| Formula | Space group | Case | Functional | Result | observed |
|---|---|---|---|---|---|
| ordered Al$_{0.25}$In$_{0.75}$P | P$\bar{4}$3m, no. 215 | - | r²SCAN | mass per unit volume 4.236 g/cm^3; average distance from each atom to its closest neighbor 2.451 Å; lattice parameter a 5.791 Å; average distance between Al and its 4 nearest neighbours 2.392 Å; average distance between In and its 4 nearest neighbours 2.548 Å | - |
| 3R graphite (C) | - | - | rev-vdW-DF2 | lattice parameter a 2.466 Å; unit-cell edge length c 9.980 Å | a = 2.46, c = 10.03 Å (graphite 3R) |
| ordered Mg$_{0.25}$Zn$_{0.75}$O | P$\bar{4}$3m, no. 215 | - | HSE06@PBE | calculated bandgap 3.0 eV | Mg0.25Zn0.75O (alloy, wurtzite, P63mc): band gap = 3.8 eV (film, 300 K, optical absorption) |
| Hf2ZrS3Se3 | - | neutral S vacancy (next to 2 Hf and 1 Zr) in a sheet, 27-atom cell | WC | calculated largest E$_g$ near the Fermi energy 0.927 eV; calculated E$_{gap}$ (HOMO-LUMO) 0.000 eV | - |